PbSrSn2O6 [P-6m2], at 1.5 GPa
functional: r²SCAN+rVV10
calculated bandgap energy: 3.1 eV

intermetallic NiPtCd2Al8 [P2/m, no. 10], +1.5% isotropic strain within the (001) plane
functional: LDA
near-Fermi-level density of states (DOS, window half-width ≈ 0.4 eV): 0.316 states/eV per atom

ferrous selenide [P4/nmm, no. 129], -1.5% [110] uniaxial strain
functional: optB88-vdW
remark: doubtful
volume: 18 Å³ per atom
observed: unstrained FeSe (P4/nmm): volume 19.66 Å³/atom (295 K, diffraction)

intermetallic Be2Ti [Fd-3m, no. 227], under 9 GPa pressure
functional: SevenNet-l3i5 (machine-learned potential)
arithmetic mean of the Voigt and Reuss shear moduli: 80.71 GPa
aggregate Young's modulus Y (VRH): 207.4 GPa
elastic modulus C11: 251.6 GPa
elastic modulus C12: 114.8 GPa
elastic modulus C44: 90.16 GPa

chalcopyrite CdSnSb2
functional: PET-OMat-S (machine-learned potential)
arithmetic mean of the Voigt and Reuss shear moduli: 12.27 GPa
aggregate Young's modulus Y (VRH): 33.23 GPa
elastic modulus C11: 45.94 GPa
elastic modulus C12: 33.33 GPa
elastic modulus C13: 33.73 GPa
elastic modulus C33: 47.23 GPa

antiperovskite Fe3RhN [Pm-3m, no. 221], -1% isotropic strain within the (001) plane
functional: PBE
remark: doubtful
near-Fermi-level density of states (DOS, window half-width ≈ 0.2 eV): 0.809 states/eV per atom
near-E_F spin polarization: -48.32 %

LaPt2GeSi [Pmm2, no. 25]
functional: PBEsol
near-Fermi-level density of states (DOS, window half-width ≈ 0.2 eV): 0.530 states/eV per atom

Cs2MnF4 [I4/mmm], at 2 GPa
functional: LDA
maximum spin magnetic moment on a single atom: 4.562 μB

manganese chromium phosphide MnCrP8 [C2, no. 5]
functional: PET-OMat-S (machine-learned potential)
volume: 15 Å³ per atom

zirconium tin sulfide ZrSnS4, 2D form, uniaxial strain of +2.4% in the sheet plane, transverse to the shortest primitive vector
functional: PET-MAD-S 1.6 (machine-learned potential)
remark: without LO-TO splitting
highest optical phonon frequency at Γ: 345 cm-1

germanium(II) sulfide, 2D form
functional: PBE
calculated bandgap energy: 1.7 eV

hafnium vanadium oxide HfV3O8 [Pmmm, no. 47]
functional: BLYP
total magnetic moment per atom: 0.2 μB per atom